First-principles data

r2SCAN predicts that a random alloy of LaLuO3 [Ia-3] has a mean atomic volume of 16.0 A^3/atom.
r2SCAN+rVV10 gives orthorhombic InCrSe3 [Cmc21] a mean atomic volume of 23.7 A^3/atom.
r2SCAN predicts that a random alloy of Cu0.254Au0.746 [Fm-3m] has a mean atomic volume of 16.2 A^3/atom.
r2SCAN+U gives a random alloy of La0.75Y0.25VO3 [P21/c] a mean atomic volume of 12.0 A^3/atom.
r2SCAN+rVV10 gives GaSnON [Pca21] a mean atomic volume of 15.6 A^3/atom.
r2SCAN gives c-boron arsenide a mean atomic volume of 13.7 A^3/atom. When it is measured, the volume is 13.63 Å³/atom (diffraction).
r2SCAN predicts that a configurationally random alloy of Nb2Ga0.5Sn0.5C [P63/mmc] has a mean atomic volume of 15.2 A^3/atom.
r2SCAN gives hexagonal WCoP2 [P63/mmc] a mean atomic volume of 13.1 A^3/atom.
r2SCAN+U predicts that a random alloy of BaMo0.5Nb0.5O3 [Pm-3m] has a mean atomic volume of 13.9 A^3/atom.
r2SCAN+U predicts that a configurationally random alloy of Mg0.5Ni0.5MoO4 [P2/c] has a mean atomic volume of 10.8 A^3/atom.
r2SCAN gives NiTe2 [Pa-3] a mean atomic volume of 22.6 A^3/atom. As measured, NiTe2 (P-3m1) has a volume of 22.94 Å³/atom (diffraction).
r2SCAN+rVV10 gives BiAuCl4 [C2/c] a mean atomic volume of 28.1 A^3/atom.
r2SCAN predicts that a configurationally random alloy of IrSc0.5Al0.5 [Pm-3m] has a mean atomic volume of 14.9 A^3/atom.
r2SCAN+rVV10 gives monoclinic MnSbSe4 [P2/m] a mean atomic volume of 23.7 A^3/atom.
r2SCAN predicts that a configurationally random alloy of Mn0.75Be0.25Se [F-43m] has a mean atomic volume of 22.8 A^3/atom.
r2SCAN gives Ga3BN4 [Cm] a mean atomic volume of 9.9 A^3/atom.
r2SCAN predicts that a configurationally random alloy of FePdMnAl [I4mm] has a mean atomic volume of 13.7 A^3/atom.
r2SCAN+rVV10 predicts that orthorhombic Ba4Cu [Cmce] has a mean atomic volume of 53.7 A^3/atom.
r2SCAN gives triclinic Ba2Cu2CrF12 [P-1] a mean atomic volume of 13.2 A^3/atom.
r2SCAN predicts that tetragonal VH2 (vanadium dihydride) [I4/mmm] has a mean atomic volume of 6.6 A^3/atom. Experimentally, VH2 (Fm-3m) has a volume of 6.49 Å³/atom (diffraction).
r2SCAN gives a random alloy of CuAl0.875In0.125Se2 [I-42d] a mean atomic volume of 22.0 A^3/atom.
r2SCAN gives a configurationally random alloy of Al0.208Ga1.792O3 [C2/m] a mean atomic volume of 10.4 A^3/atom.
r2SCAN gives a random alloy of Al0.923B0.077P [F-43m] a mean atomic volume of 19.8 A^3/atom.
r2SCAN gives alpha-AgSbS2 [C2/c] a mean atomic volume of 24.3 A^3/atom. Measurements on it find a volume of 23.17 Å³/atom (diffraction).